Computed values

GGA-PBEsol run on baddeleyite-type TiO2 [P21/c], at 12 GPa finished: longest distance from Ti to its first shell of neighbours = 2.074 Å, change in volume = -5.672 %
PW91 run on Sn4PbSi3 [#25] (remark: doubtful) finished: density of states within about 0.2 eV of the Fermi level = 0.112 states/eV per atom
r2SCAN+D3(BJ) run on MoReS2Te2 [Pmn21] finished: density = 7.733 g/cm³, mean distance to the nearest neighbour = 2.491 Å, lattice constant a = 3.258 Å, lattice constant b = 6.066 Å, lattice constant c = 13.07 Å, mean distance from the Mo site to its 8 nearest neighbours = 2.664 Å
r²SCAN run on W6Ir5Pt [#25], at 10 gigapascals finished: volume = 14.6 Å³/atom
GGA-PBE run on Sn2Al [#139], -4.5% uniaxial deformation along [110] finished: mean transverse strain = 2.486 %
GGA-PBE run on ZnCl2, 2D sheet, in-plane strain: +2%, biaxial finished: energy relative to the unstrained cell = 4.254 meV/atom, mean in-plane stress, positive in tension = 1.039 N/m
PBE+D3 run on GeSSe [#156], -2.4% (0001) biaxial strain, out-of-plane dimension fixed finished: energy relative to the unstrained cell = 12.38 meV/atom, mean in-plane stress, positive in tension = -4.002 GPa
GGA-PBEsol run on Cd2PtZn [#123], (001) plane strained biaxially by -3.6% finished: density of states within about 0.2 eV of the Fermi level = 0.353 states/eV per atom, mean in-plane stress, positive in tension = -3.894 GPa
GFN1-xTB (tight binding) run on WTiSSe3 [#156], (0001) plane strained biaxially by +2% finished: density of states within about 0.2 eV of the Fermi level = 0.313 states/eV per atom, energy relative to the unstrained cell = 7.097 meV/atom, mean in-plane stress, positive in tension = 2.971 GPa
PET-OMat-S (machine-learned potential) run on L12 CuPt3 [Pm-3m] finished: volume = 14.7 Å³/atom
r²SCAN run on Ge2Sc2Te5 [#164] finished: hole mass (harmonic mean over directions) = 0.399 m_e
PET-OMAD-S (machine-learned potential) run on ordered Si0.5Ge0.25Sn0.25 [#115], -0.8% uniaxial deformation along [110] finished: energy relative to the unstrained cell = 0.310 meV/atom, uniaxial stress, positive in tension = -0.520 GPa
TPSS run on YCoO3 [#167] (remark: doubtful) finished: mean electron mass = 2.38 m_e
PET-OMAD-S (machine-learned potential) run on ordered W0.5Mo0.5Si2 [#12], (001) plane strained biaxially by -2% finished: volume = 12.9 Å³/atom
GGA-PBE run on B2 AuY [Pm-3m] finished: volume = 23.4 Å³/atom; vs experiment: volume 22.54 Å³/atom (diffraction)
r²SCAN run on ordered Ta0.4Nb0.6C [#166], keeping the Ta2Nb3N5 lattice finished: density of states within about 0.2 eV of the Fermi level = 0.340 states/eV per atom